First-principles data

Compound; Symmetry; Method; Volume [Å3/atom]; observed
L12 Pt3Pb; -; r²SCAN; 17.1; volume = 16.71 Å³/atom (diffraction)
CuCrO4; I-4, tetragonal; r2SCAN+U; 14.1; -
KCu5S3; Pmma; r²SCAN; 17.6; -
K2CoO2; Ibam, orthorhombic; r2SCAN+U; 16.8; -
AcOsSi; P4/nmm; r²SCAN; 23.6; -
YGeCl5; P2_1/m, monoclinic; r2SCAN+D4; 27.6; -
SrCu2GeS4; I222, orthorhombic; r²SCAN; 21.1; SrCu2GeS4 (P32): volume = 20.81 Å³/atom (diffraction)
BaHfN2; P4/nmm, tetragonal; r2SCAN+rVV10; 17.7; -
CsMgI3; P63/mmc; r2SCAN+rVV10; 40.1; -
Cs2Li3YO4; Ibam; GGA-PBE; 17.4; -
NiIr3; Pm-3m, cubic; r²SCAN; 13.5; -
Th4CuAl7; P-6m2, hexagonal; r²SCAN; 23.1; -
tetragonal NbO(PO4); -; r2SCAN+rVV10; 11.8; volume = 11.97 Å³/atom (298 K, diffraction)
LaNiGa2; Cmcm, orthorhombic; GGA-PBEsol; 19.2; -
PrFeSi; P4/nmm; GGA-PBEsol; 18.7; -
Ce2BiN2; I4/mmm, tetragonal; r²SCAN; 21.7; -
ZrIr5AuAl3; I4/mmm; r²SCAN; 14.6; -
Zn3In2S6; P3m1; r²SCAN; 21.6; volume = 22.29 Å³/atom (diffraction)
AcOF; F-43m, cubic; r²SCAN; 17.6; -
chalcopyrite CuInS2; -; HSE; 21.6; volume = 21.22 Å³/atom (diffraction)
CaY2Te4; Fd-3m; r²SCAN; 38.5; -
CaThGe3; P-4m2, tetragonal; r²SCAN; 23.8; -
perovskite CsCaH3; -; r²SCAN; 19.5; -
ThOS; P4/nmm; r2SCAN+rVV10; 17.7; volume = 17.62 Å³/atom (100 K, diffraction)
AuMoS2; P-6m2, hexagonal; GGA-PBE; 17.6; -
ordered Mg0.75Zn0.25Pt; P4/mmm, tetragonal; r²SCAN; 15.1; -
Zr5Te4; I4/m, tetragonal; r2SCAN+rVV10; 25.1; volume = 24.74 Å³/atom (293 K, diffraction)
NaLuTiO4; P-421m; r2SCAN+rVV10; 12.1; -
AcGaGe; I41md; GGA-PBEsol; 24.7; -
BeGa2Br4; P2_12_12_1, orthorhombic; r2SCAN+rVV10; 27.0; -
NiS2; C2/c, monoclinic; r2SCAN+rVV10; 15.2; NiS2 (Pa-3): volume = 15.24 Å³/atom (135 K, diffraction)
Li5AlO4; Pmmn, orthorhombic; r²SCAN; 9.2; volume = 9.36 Å³/atom (diffraction)